Computed values

crystal & symmetry & case & method & remark & ΔH$_{f}$ [eV atom⁻¹] & observed \\
\hline
orthorhombic SrZrO$_{3}$ & Pnma & - & DFT-PBEsol & - & -3.4 & formation enthalpy -1768 kJ/mol (orthorhombic perovskite, powder, 298.15 K, emf third-law analysis combined with binary oxide data) \\
ZnSiO$_{3}$ & Ibam & - & DFT-PBEsol & - & -2.3 & ZnSiO3 (phase not stated): formation enthalpy -1262 kJ/mol \\
In$_{5}$GaTe$_{3}$Se$_{3}$ & - & 2D sheet & DFT (LDA) & doubtful: it includes the strain energy of another functional's geometry & -0.3 & - \\
Ga2PSb & P3m1 & - & DFT-PBEsol & doubtful: it includes the strain energy of another functional's geometry & -0.2 & - \\
Mg12As6BiP & R-3m & - & DFT-PBE & doubtful: it includes the strain energy of another functional's geometry & -0.4 & - \\
ordered Ta$_{0.5}$Nb$_{1.5}$O$_{5}$ & Cm & - & DFT-r2SCAN & - & -2.9 & - \\
ordered PbS$_{0.5}$Se$_{0.5}$ & R$\bar{3}$m & - & SCAN & doubtful: it includes the strain energy of another functional's geometry & -0.6 & - \\
Hf2Sn2S5O3 & Cm & - & DFT-PBE & - & -1.4 & - \\
GeAsSe & Pnna & - & DFT (LDA) & - & -0.1 & - \\
Sc2GaAl2N5 & Imm2 & - & DFT-PBEsol & - & -1.3 & - \\
alpha-GaGeTe & - & - & DFT (LDA) & doubtful: it includes the strain energy of another functional's geometry & -0.2 & - \\
ZrTi2N3 & P2/m & - & DFT-PBE & doubtful: it includes the strain energy of another functional's geometry & -1.7 & - \\
Zn$_{3}$SiSe & P3m1 & 2D sheet, 1-layer slab & r²SCAN+D3(BJ) & - & 0.1 & - \\
α-PbO2-type GeO$_{2}$ & - & - & DFT-r2SCAN & - & -1.8 & GeO2 (phase not stated): formation enthalpy -580 kJ/mol (298 K) \\
NbWS$_{3}$Se & Cm & - & PBE+D3(BJ) & - & -1.0 & - \\
ordered InSb$_{0.75}$As$_{0.25}$ & P$\bar{4}$3m & - & revPBE+D3(BJ) & doubtful: it includes the strain energy of another functional's geometry & 0.0 & - \\
TiSnSe$_{4}$ & Imma & - & DFT-PBE & doubtful: it includes the strain energy of another functional's geometry & -0.7 & - \\
1T-TaSe2 & P-3m1 & sheet, 1 layer & rev-vdW-DF2 & doubtful: it includes the strain energy of another functional's geometry & -0.7 & - \\
SnGeO4 & P21/c & - & vdW-DF-cx & - & -1.7 & - \\
GeSiO4 & I41/amd & - & SevenNet-l3i5 (machine-learned potential) & - & -1.9 & - \\
Sn14GeC & F-43m & - & PET-OMAD-S (machine-learned potential) & - & 0.2 & - \\
β-quartz SiO$_{2}$ & - & - & DFT-PBEsol & doubtful: it includes the strain energy of another functional's geometry & -2.9 & SiO2 (α-tridymite): formation enthalpy -909.06 kJ/mol (298 K) \\
Na4Bi3SbSe8 & R-3m & - & MACE-MPA-0 (machine-learned potential) & - & -0.7 & - \\
InGaAl2O6 & R3 & - & SevenNet-0 (machine-learned potential) & - & -2.3 & - \\
GaInAsBi & R3m & - & rSCAN & doubtful: it includes the strain energy of another functional's geometry & -0.2 & - \\
SbP2 & P21/m & - & PBE+D3(BJ) & - & 0.1 & - \\
In$_{2}$Ga$_{4}$P$_{3}$As$_{3}$ & P1 & - & DFT-PBE & doubtful: it includes the strain energy of another functional's geometry & -0.3 & - \\
In$_{5}$AlAs$_{2}$P$_{4}$ & Pmm2 & - & DFT-PBEsol & - & -0.2 & - \\
Cs$_{2}$SnBrClI$_{4}$ & I4mm & - & SevenNet-l3i5+D3(BJ) (machine-learned potential) & - & -1.3 & - \\
InSbSeTe2 & R3m & - & PET-OMat-S+D3(BJ) (machine-learned potential) & - & -0.2 & - \\
orthorhombic SnSe & Pnma & 2D sheet, 1-layer slab & MACE-MPA-0 (machine-learned potential) & doubtful: it includes the strain energy of another functional's geometry & -0.4 & - \\
ordered Mg$_{0.5}$Cd$_{0.5}$I$_{2}$ & C2/m & - & PET-OMat-S+D3(BJ) (machine-learned potential) & - & -1.1 & - \\